DFT results

(Be, Si)-codoped w-GaN with Be on 4.17% and Si on 4.17% of cation sites, zero pressure, one Ga44Be2Si2N48 SQS / r2SCAN+rVV10 (remark: not checked against measurements) / lattice constant a 3.153 Å / lattice constant c 5.135 Å
rutile TiO2 codoped with 1 Sc_Ti and 1 P_Ti per 16 f.u., space group Cm, lowest-energy configuration sampled, fully relaxed at zero pressure, a ≤ b in the parent rutile frame / GGA-PBEsol (remark: not checked against measurements) / lattice constant a 4.573 Å / lattice constant b 4.573 Å / lattice constant c 2.939 Å / volume per formula unit 30.73 Å³
(Hf, C)-codoped zb-Al0.75Sc0.25N (Hf on 2.08% of cation sites, C on 2.08% of anion sites), zero pressure, one Al35Sc12HfCN47 SQS / r2SCAN+rVV10 (remark: not checked against measurements) / lattice constant a 4.506 Å
perovskite BaZrO3 with 2 Y substituting for Zr and 1 O vacancy per 8 formula units, lowest-energy supercell configuration found, free of stress, orthorhombic Pmm2, pseudocubic cell edges a ≤ b ≤ c / GGA-PBEsol (remark: not checked against measurements) / lattice constant a 4.181 Å / lattice constant b 4.209 Å / lattice constant c 4.232 Å / volume per formula unit 74.48 Å³ / mean bond angle at the anions that join octahedra 167.7 degrees
layered hexagonal (held flat) AlN with Ca on 16.7% of the cation sites and Ti on 16.7% of the cation sites, clamped to the wurtzite phase's (0001) plane at +1% biaxial strain, one quasi-random Al32Ca8Ti8N48 cell / r²SCAN (remark: not checked against measurements) / lattice constant a 3.287 Å / lattice constant c 4.515 Å
layered hexagonal (held flat) GaN with Sr on 8.33% of the cation sites and Hf on 8.33% of the cation sites, stress-free, one quasi-random Ga40Sr4Hf4N48 cell / r²SCAN (remark: not checked against measurements) / lattice constant a 3.418 Å / lattice constant c 4.781 Å
SrTiO3/SrZrO3 superlattice (perovskite structure, (001) orientation), alternating 2 and 2 cation layers, stress-free, SG Pmc2₁ (No. 26), pseudocubic a ≤ b / r2SCAN+rVV10 (remark: not checked against measurements) / lattice constant a 4.020 Å / lattice constant b 4.020 Å / lattice constant c 3.989 Å / volume per formula unit 64.46 Å³ / mean bond angle at the anions that join octahedra 161.1 degrees / largest deviation of a cell angle from 90° 0.2 degrees
Ni3Si [Pm-3m], L12 structure / r²SCAN / lattice constant a 3.463 Å [measured: a = 3.506 Å]
hexagonal wurtzite ZnO having Li on 4.17% of its cation sites and compensating vacancies on 2.08% of its O sites, zero pressure, one Zn46Li2O47 SQS / GGA-PBEsol (remark: not checked against measurements) / lattice constant a 3.235 Å / lattice constant c 5.211 Å
calcium-doped wurtzite ZnS (8.33% of cation sites), zero pressure, one Zn44Ca4S48 SQS / HSE (remark: not checked against measurements) / lattice constant a 3.895 Å / lattice constant c 6.316 Å
indium- and molybdenum-doped TiO2 anatase (2 In and 1 Mo in place of titanium in 16 formula units), most favorable arrangement found, C2 symmetry, no external stress, a ≤ b in the ideal anatase frame / r2SCAN+rVV10 (remark: not checked against measurements) / lattice constant a 3.802 Å / lattice constant b 3.802 Å / lattice constant c 9.792 Å / volume per formula unit 35.38 Å³ / largest deviation of a cell angle from 90° 0.1 degrees
Ga,P-codoped polar orthorhombic Hf0.5Zr0.5O2 (Pca2₁) with 3.12% Ga and 3.12% P on the cation sites, zero pressure, one Hf15Zr15GaPO64 SQS / GGA-PBEsol (remark: not checked against measurements) / lattice constant a 5.256 Å / lattice constant b 5.030 Å / lattice constant c 5.058 Å
layered hexagonal phase of AlN containing magnesium at 16.7% and titanium at 16.7% of the cation sites, constrained to stay flat, epitaxially strained to the (0001) plane of the wurtzite phase at -2% biaxial strain, single Al32Mg8Ti8N48 SQS / DFT-LDA (remark: not checked against measurements) / lattice constant a 3.105 Å / lattice constant c 4.439 Å
layered hexagonal phase of AlN containing calcium at 16.7% and zirconium at 16.7% of the cation sites, constrained to stay flat, epitaxially strained to the (0001) plane of the wurtzite phase at 0% biaxial strain, single Al32Ca8Zr8N48 SQS / r²SCAN (remark: not checked against measurements) / lattice constant a 3.310 Å / lattice constant c 4.706 Å
layered hexagonal phase of GaN containing beryllium at 8.33% and zirconium at 8.33% of the cation sites, constrained to stay flat, zero pressure, one Ga40Be4Zr4N48 SQS / GGA-PBEsol (remark: not checked against measurements) / lattice constant a 3.303 Å / lattice constant c 4.762 Å
layered hexagonal phase of AlN containing calcium at 8.33% and titanium at 8.33% of the cation sites, constrained to stay flat, epitaxially strained to the (0001) plane of the wurtzite phase at -2% biaxial strain, single Al40Ca4Ti4N48 SQS / GGA-PBEsol (remark: not checked against measurements) / lattice constant a 3.123 Å / lattice constant c 4.572 Å
Si-doped layered hexagonal Al0.75Sc0.25N with charge-compensating cation vacancies (Si on 6.25%, vacancies on 2.08% of cation sites), layers held flat, epitaxially strained to the (0001) plane of the wurtzite phase at +3% biaxial strain, single Al32Sc12Si3N48 SQS / r²SCAN (remark: not checked against measurements) / lattice constant a 3.312 Å / lattice constant c 4.358 Å
wurtzite ZnO with Al on 4.17% of the cation sites and compensating vacancies on 2.08% of the cation sites, stress-free, one quasi-random Zn45Al2O48 cell / GGA-PBEsol / lattice constant a 3.222 Å / lattice constant c 5.197 Å
(Mg, Nb) co-doped BaZrO3 perovskite (1 Mg and 2 Nb on Zr sites per 8 f.u.), lowest-energy config. found, stress = 0, SG P4/m, pseudocubic a ≤ b ≤ c / GGA-PBEsol (remark: not checked against measurements) / lattice constant a 4.141 Å / lattice constant b 4.141 Å / lattice constant c 4.141 Å / volume per formula unit 70.99 Å³ / mean bond angle at the anions that join octahedra 175.1 degrees
(Al, Nb) co-doped SrZrO3 perovskite (1 Al and 1 Nb on Zr sites per 8 f.u.), lowest-energy config. found, stress = 0, SG P-1, pseudocubic a ≤ b ≤ c / DFT-LDA (remark: not checked against measurements) / lattice constant a 4.003 Å / lattice constant b 4.005 Å / lattice constant c 4.011 Å / volume per formula unit 64.30 Å³ / mean bond angle at the anions that join octahedra 159.5 degrees / largest deviation of a cell angle from 90° 0.1 degrees
polar orthorhombic (Pca21) HfO2 with Al on 6.25% of the cation sites, Gd on 6.25% of the cation sites and compensating vacancies on 3.12% of the O sites, stress-free, one quasi-random Hf28Al2Gd2O62 cell / GGA-PBEsol (remark: not checked against measurements; the polar phase is strongly distorted) / lattice constant a 5.194 Å / lattice constant b 5.055 Å / lattice constant c 5.055 Å
Ni3Sn4 [C2/m] / RPBE / lattice constant a 12.4188 Å / lattice constant b 4.139 Å / lattice constant c 5.3207 Å [measured: a = 12.214, b = 4.06, c = 5.219 Å (diffraction, on the paper's own axes)]
rutile TiO2 codoped with 1 Be_Ti and 1 W_Ti per 16 f.u., most stable configuration found, cell and ions fully relaxed, P1 symmetry, ideal rutile axes (a ≤ b) / GGA-PBEsol (remark: not checked against measurements; the rutile cell is partly reconstructed; the rutile cell can't hold a distortion that may lower it) / lattice constant a 4.593 Å / lattice constant b 4.643 Å / lattice constant c 2.935 Å / volume per formula unit 31.29 Å³ / largest deviation of a cell angle from 90° 0.2 degrees
polar Pca2₁ ZrO2 with cation-site V and anion-site N fractions of 3.12% and 1.56% respectively, zero pressure, one Zr31VO63N SQS / DFT-LDA (remark: not checked against measurements) / lattice constant a 5.215 Å / lattice constant b 5.006 Å / lattice constant c 5.025 Å